Computed values

Q: What does GGA-PBE give for Sr2ZrHfO6 (Amm2, no. 38) (under an applied pressure of 2 GPa)?
A: The lattice constant a is 8.275 Å, the lattice constant b is 5.849 Å, the lattice constant c is 5.872 Å, the density is 6.321 g/cm³, the mean distance to the nearest neighbour is 2.184 Å and the shortest distance from O to its first shell of neighbours is 2.043 Å.

Q: What does GGA-PBEsol give for HFeS2 (Cmcm) (remark: doubtful)?
A: The formation energy is -0.30 eV per atom.

Task: estimate the PBE0 result for rutile (TiO2) (+3% isotropic strain within the (100) plane).
Answer: calculated smallest direct gap 4.098 eV
In the lab, unstrained TiO2 (rutile, P42/mnm) shows a smallest direct gap of 3.2 eV.

Q: What does GGA-PBE give for KRu2S6 (Fd-3m, no. 227)?
A: The formation energy is -0.12 eV per atom.

Task: estimate the MS2 result for Hf8C3N3 (C2/m, no. 12) (C2/m site ordering, fraction of unlike pairs = 67%).
Answer: density of states within about 0.4 eV of the Fermi level 0.441 states/eV per atom

Q: What does GGA-PBEsol give for ScAlO3 (C2/m, no. 12) (+1.5% isotropic strain within the (001) plane)?
A: The volume is 11.5 Å³ per atom.
Experiment gives unstrained ScAlO3 (Pnma) a volume of 9.30 Å³/atom (293 K, diffraction).

Q: What does GGA-PBE give for K2AuInI6 (P4/mmm, no. 123) (remark: doubtful)?
A: The density of states within about 0.2 eV of the Fermi level is 0.110 states/eV per atom.

Q: What does GGA-PBE give for Hf2Zr2CN3 (Imm2, no. 44) (+2% isotropic strain within the (010) plane)?
A: The density of states within about 0.2 eV of the Fermi level is 0.271 states/eV per atom.

Q: What does r2SCAN meta-GGA give for Th2SbO2I (P4mm, no. 99) (remark: doubtful: it relaxed to a cell whose proportions differ from the given one's by over 8%)?
A: The lowest optical phonon at the zone centre (negative if imaginary) is 57.51 cm⁻¹.

Q: What does GGA-PBE give for Ca2CoAg (P4/mmm, no. 123)?
A: The calculated band gap is 0.00 eV.

Task: estimate the r2SCAN meta-GGA result for ZrTi3Si8 (Amm2) (+0.75% uniaxial strain along [100]).
Answer: lattice constant a 7.230 Å, lattice constant b 3.567 Å, lattice constant c 13.87 Å, density 4.267 g/cm³, mean distance to the nearest neighbour 2.509 Å and shortest distance from Si to its first shell of neighbours 2.362 Å

Q: What does GGA-PBE give for LaZr3Si4 (Pm, no. 6)?
A: The formation energy is -0.77 eV per atom.